Within HSE06, argyrodite-type ClLi6PSe5 is found to have a calculated smallest direct gap of 2.278 eV.

Within r2SCAN, Sb2S2Te (space group I4/mmm) is found to have a volume of 25.7 Å³ per atom.

Al5Co4Ta (space group P4/mmm) (+1% biaxial strain in the (001) plane, other dimensions held) was studied in LDA, where its density of states within about 0.2 eV of the Fermi level equals 0.533 states/eV per atom.

tetrataenite (FeNi) (+1.5% uniaxial strain along [100]) was studied in r2SCAN (remark: not the ground state), where its magnetic moment equals 0.07 μB per atom. In experiments on unstrained Fe0.5Ni0.5 (alloy, Fm-3m), the saturation moment per atom is 1.69 μB (experimental value quoted from Swartzendruber et al.).